DFT results

Cu2MgSiSe3S (space group #8); DFT-r2SCAN; formation enthalpy: -0.69 eV atom⁻¹
CeRu2CP (space group #63); r²SCAN+rVV10; shear modulus G: 86 GPa; modulus of elasticity: 225 GPa
CaYBiSe4 (space group Pnma), (001) surface; r²SCAN+rVV10; surface formation energy: 0.46 J/m2
HfZrO4 (space group #14), neutral oxygen vacancy (V_O); DFT-r2SCAN; change in total supercell magnetisation on introducing a vacancy: 0.00 μ_B
(10-10) MAX-phase Ti2GaC surface; the study of adsorption in HSE06+D4 (starting from r²SCAN's structures); energy of adsorption of hydrogen from D4-corrected HSE06: -0.869 eV
chromatite (CaCrO4); G₀W₀@r²SCAN; computed fundamental band gap from G₀W₀: 4.73 eV
(100) Ba4ZnO surface (space group #63); RPBE; DFT-RPBE adsorption energy E_ad of molecularly adsorbed NH3: -0.41 eV
Ti4MoRe5 (space group P4/mmm); DFT-r2SCAN; shear modulus G: 102 GPa; modulus of elasticity: 270 GPa
CuV2O6 (space group #2); DFT-HSE06 (remark: the magnetic order is undecided); max. atomic moment: 0.76 μ_B; saturation magnetization: 0.10 T [experiment: ordered moment = 0.72 μB (for Cu, assuming one of two possible magnetic structures, extrapolated to 0 K, by neutron diffraction, on a powder)]
Mg13In3 (space group P-6m2), (0001) surface; DFT-r2SCAN; surface formation energy: 0.51 J/m2
(010) Cu2SiTe3 surface (space group #9); r²SCAN+rVV10; surface formation energy: 0.53 J/m2
CuMg3V16O36 (space group #1); r²SCAN+U; shear modulus G: 43 GPa; modulus of elasticity: 108 GPa
Zr3Tc2Al (space group #123); DFT-r2SCAN; elongation of the Wulff shape: 1; flatness of the Wulff polyhedron: 1.22; weighted surface energy of the Wulff shape: 2.15 J/m2; formation energy at a particle size of 5 nm: -0.190 eV atom⁻¹; ECS sphericity: 0.95
ScInTe3 (space group #36); derived from HSE06, and from the study of doping limits (r²SCAN+rVV10, against HSE06's band edges); energy difference between the n-type and p-type doping limits: 1.52 eV
Hf2Ag (space group I4/mcm), (312) surface; r²SCAN+rVV10; WF: 4.09 eV
WGe2 (space group #62); r²SCANh; total magnetic moment per atom: 0.00 Bohr magnetons per atom
Sc31ZrAg32 (space group Im-3m); DFT-PBEsol; shear modulus G: 33 GPa; modulus of elasticity: 88 GPa
(012) LaGaTe2 surface (space group #11); DFT-r2SCAN; surface formation energy: 0.43 J/m2
antiperovskite Sc3InN; DFT-r2SCAN; density: 4.95 g/cm³; decomposition energy ΔE_d (compound minus competing phases): -86 meV atom⁻¹; cohesive energy per atom: 5.13 eV atom⁻¹; density of states at the Fermi energy: 0.47 per eV per atom
HfZrSeS5 (space group #6); DD-r²SCANH with spin-orbit coupling; computed energy gap: 2.12 eV
BaCaGa4O8 (space group #44); DFT-r2SCAN; hydrogenic donor binding energy: 59.6 meV; a_B* of a hydrogen-like donor: 11.0 angstrom; static dielectric constant for point-charge screening: 11.2
Cu2GaTe3 (space group Imm2); r²SCAN+rVV10; bulk modulus K: 60 GPa
Bi7TaSb24Se48 (space group #8); r²SCAN+rVV10 (remark: the magnetic order is undecided); total magnetic moment per atom: 0.00 Bohr magnetons per atom
Na2ZrSe3 (space group #12); DFT-HSE06; computed energy gap: 2.08 eV